rhombohedral SnMo2Ge (R3m) was studied in vdW-DF3-opt2 (remark: doubtful: it includes the strain energy of another functional's geometry), where its formation energy equals 0.26 eV/atom.
Within SCAN+rVV10, simple cubic As is found to have a volume of 19.4 Å³/atom. In the lab, As (R-3m) shows a volume of 21.30 Å³/atom (4 K, diffraction).